Formula	Symmetry	Case	Method	Remark	Result	experimental value
MgYNO	No. 26	-	DFT (PBEsol)	-	lowest zone-center optical phonon frequency (negative if imaginary) 106.5 1/cm; average high-frequency dielectric constant 5.059; long-wavelength refractive index n$_∞$ averaged over polarisation directions 2.249	-
MnFe$_2$Ga	No. 225	constrained to the MnFe$_2$Si lattice	PBEsol+SOC	-	net magnetization 0.51 Bohr magnetons per atom	-
AgZnSO4F	C2/c	on the lattice of NaZnSO4F	hybrid DFT (HSE06)	-	avg. NN distance r$_{NN}$ 1.685 Å; ⟨d⟩ from the Ag site to its 5 NNs 2.435 Å	-
TiVP	No. 189	-	MGGAC	-	DOS within ~0.2 eV of E$_F$ 1.224 states/eV per atom	-
TiO$_2$	No. 33	-1% [010] uniaxial strain	DFT (PBEsol)	-	ε(0) 7.2	unstrained TiO2 (phase not stated): static permittivity 87 (ceramic, at about 10 MHz, commercial substrate)
NaLiZrF6	P312	-	DFT (PBEsol)	-	transverse wave speed c$_T$ in a polycrystalline solid 2.768 km/s; Debye temperature Θ$_D$ from the average sound velocity 395.1 K	-
Ni$_3$S	No. 63	(001)-plane biaxial strain: +1.5%	PET-OMat-S (machine-learned potential)	-	E$_{strain}$ 3.188 meV per atom; average in-plane normal stress (+ tensile, − compressive) 2.895 GPa	-
Be	P63/mmc	-	DFT (PBEsol)	-	volume per atom 7.9 Å³ per atom	volume 8.11 Å³/atom (diffraction)
Mg2GeZnO4	Pmm2	-	r2SCAN+rVV10	without LO-TO splitting	highest phonon wavenumber at q = 0 (without LO–TO splitting) 630 1/cm	-
Cu$_2$HgGeSe$_3$Te	No. 8	-	hybrid DFT (HSE06)	-	volume per atom 24.8 Å³ per atom	-
Ca3SnSe4	P4/mmm	-	HISS	-	calculated smallest valence-to-conduction band gap at the same k-point 0.792 eV	-
Sc$_6$CoRu$_3$Ni$_2$	No. 107	-	SevenNet-l3i5 (machine-learned potential)	-	heat of formation -0.56 eV atom⁻¹	-
W$_3$MoSe$_8$	No. 187	(0001)-plane biaxial strain: -2.4%	r2SCAN+rVV10	-	E$_{strain}$ 18.48 meV per atom; average in-plane normal stress (+ tensile, − compressive) -6.203 GPa	-
CsC$_8$	No. 191	-	MACE-MPA-0 (machine-learned potential)	-	volume per atom 14.0 Å³ per atom	-
SrCa2NAs	P4/mmm	-	AFQMC	-	cohesive energy of the solid 3.719 eV atom⁻¹	-
SnGeS4	I-4	-	sX-LDA	doubtful: it relaxed to a cell whose proportions differ from the given one's by over 8%	calculated smallest valence-to-conduction band gap at the same k-point 2.761 eV; hole effective mass m$_h$* harmonically averaged over directions 0.594 m₀	-